Calculated properties

HSE06 hybrid DFT run on CrPt₆Sb (#123), neutral Vac(Sb), 32-atom cell (remark: doubtful) finished: net spin moment of the cell = 16.75 μB
HSE06 hybrid DFT run on AuBaIn₂Si (#107) finished: calculated band gap = 0.00 eV
DFT-LDA run on MgY2ScC (P4/mmm), neutral Y vacancy, 30-atom cell finished: density of states within about 0.4 eV of the Fermi level = 0.950 states/eV per atom
vdW-DF-C09 run on Co₂Ni₈Pt(0 0 1) slab (#12), 5.4 Å film finished: density of states within about 0.2 eV of the Fermi level = 1.490 states/eV per atom, spin polarisation near the Fermi level = -70.87 %, largest spin moment on one atom = 1.968 μB
r2SCAN meta-GGA run on Ta₅W(1 0 0) slab (#65), 13.8 Å film finished: density of states within about 0.2 eV of the Fermi level = 1.186 states/eV per atom
HISS run on NiAs-type scandium monotelluride finished: density of states within about 0.4 eV of the Fermi level = 0.431 states/eV per atom
r2SCAN meta-GGA run on ordered Sn₀.₅Ge₀.₁₈₇₅Si₀.₃₁₂₅ (#6), P(Si) (site 3 of 5), 1 in 10 finished: lattice constant a = 8.623 Å, lattice constant b = 4.270 Å, lattice constant c = 12.72 Å, mean distance from the doped site to its 4 nearest neighbours = 2.503 Å, change in volume per atom = 0.119 %
SevenNet-0 (machine-learned potential) run on In4Ga3AlSb8 (Cm), neutral In-on-Ga antisite (site 2 of 3), 32-atom cell, from the pure elements finished: defect formation energy = 0.05 eV
r2SCAN meta-GGA run on SrZn₃ (#59) finished: density of states within about 0.2 eV of the Fermi level = 0.388 states/eV per atom
r2SCAN meta-GGA run on Ir₄RuSc₆ (#71) finished: bulk modulus = 144 GPa
r2SCAN-L run on Hf₃S₅Te₃Zr (#156), neutral Sᵢ, 48-atom cell finished: density of states within about 0.4 eV of the Fermi level = 0.196 states/eV per atom
r2SCAN meta-GGA run on Al₃IrMg₂ (#166), neutral Mg(Al), 24-atom cell finished: density of states within about 0.4 eV of the Fermi level = 0.315 states/eV per atom
TM run on Mo₃S₂Te₆Ti (#156), neutral Mo(Te) (site 4 of 6), 36-atom cell finished: density of states within about 0.4 eV of the Fermi level = 0.459 states/eV per atom
r2SCAN meta-GGA run on TaAlSi (P3212), (0001) surface, 13.5 Å film finished: mean distance to the nearest neighbour = 2.618 Å, distance between the film's outermost nuclei = 11.20 Å, shortest distance between two atoms = 2.602 Å
HSE12s run on Nb3Te4 (P63/m) finished: density of states within about 0.4 eV of the Fermi level = 0.297 states/eV per atom
DFT (PBEsol) run on Pt2PdSi4 (R-3m), (11-20) surface, 9.6 Å film finished: work function = 4.87 eV
PET-OMat-S (machine-learned potential) run on Y4Zn4AlPb (P4/m) finished: volume = 22.7 Å³ per atom
HSE06 hybrid DFT run on NiAs-type magnesium selenide(101̄0) slab, 10.0 Å film finished: ionization potential = 6.64 eV
DFT-LDA run on Al₃Hf₃Ir₂Rh(101̄0) slab (#189), 6.2 Å film (remark: doubtful: it includes the strain energy of another functional's geometry) finished: surface energy = 2.63 J/m²
PET-OMat-S (machine-learned potential) run on As₄Co₃La₂Rh (#115) finished: energy of formation = -0.82 eV per atom
r2SCAN meta-GGA run on YIr2Si2 (P4/nmm) finished: lattice constant a = 4.111 Å, lattice constant c = 9.830 Å [experiment: a = 4.072, c = 9.72 Å (293 K, diffraction)]
r2SCAN meta-GGA run on AlFe₃Y₂ (#194) finished: volume = 17.7 Å³ per atom
r2SCAN+SOC run on Sr4S3 (R-3m), (10-11) surface, 3.6 Å film (remark: doubtful: it includes the strain energy of another functional's geometry) finished: surface energy = 0.67 J/m²
HSE06 hybrid DFT run on Bi₄GeS₇ (#8), neutral Ge(S) (site 5 of 7), 36-atom cell finished: calculated gap between filled and empty levels = 0.000 eV
DFT (PBEsol) run on WMn2Ga (P4/mmm), (110) surface, 8.4 Å film finished: mean distance to the nearest neighbour = 2.468 Å, distance between the film's outermost nuclei = 7.063 Å, shortest distance between two atoms = 2.433 Å
r2SCAN+rVV10 run on Ruddlesden–Popper Cr₃O₁₀Sr₄ (remark: not the ground state) finished: density of states within about 0.4 eV of the Fermi level = 0.444 states/eV per atom, spin polarisation near the Fermi level = 99.97 %, largest spin moment on one atom = 1.815 μB
DFT (PBEsol) run on SrIrNiZn, (11-20) film, about 8 Å thick finished: lattice constant a = 5.689 Å, lattice constant b = 7.298 Å, mean distance to the nearest neighbour = 2.519 Å, height between the outermost atoms = 6.560 Å
HSE03 run on MgSc₄Y (#123) finished: calculated band gap = 0.00 eV
HSE06 hybrid DFT run on Zr3RuLiZn (I4/mmm) finished: density of states within about 0.4 eV of the Fermi level = 0.515 states/eV per atom, shear modulus (Hill average) = 59.70 GPa, Young's modulus (Hill average) = 152.3 GPa, highest zone-centre vibration of the computed cell = 410.9 cm⁻¹, energy of mixing from Zr3RuZn2 and Zr3RuLi2 in the P4/mmm structure = -44.63 meV/atom, Poisson's ratio (Hill average) = 0.276
r2SCAN meta-GGA run on Al₂CaPd₄Y(112̄0) slab (#187), 6.5 Å film finished: surface energy = 1.29 J/m²
r2SCAN meta-GGA run on Cu₂Ge₃O₈(1 0 0) slab (#12), 9.6 Å film (remark: not the ground state) finished: surface energy = 0.65 J/m²
r2SCAN+SOC run on InIr₂Mg (#225) finished: density of states within about 0.2 eV of the Fermi level = 0.306 states/eV per atom, mean Fermi velocity = 8.111 10⁵ m/s